Q: What does B1WC give for BeZn₃SeTe₃ (space group Pmm2, #25)?
A: The calculated smallest direct gap is 2.248 eV.

Task: estimate the r2SCAN+D3(BJ) result for gray arsenic (-2% [11-20] uniaxial strain).
Answer: volume 21.7 Å³/atom
When unstrained As (R-3m) is measured, the volume is 21.53 Å³/atom (diffraction).

Task: estimate the hybrid DFT (HSE06) result for C40 tantalum disilicide (space group P6₄22, #181).
Answer: calculated band gap 0.00 eV
In experiments on it, the band gap is 0 eV (a metal, no gap).

Task: estimate the MACE-MPA-0 (machine-learned potential) result for LiBa₂SbO (space group P4/mmm, #123).
Answer: bulk modulus 36 GPa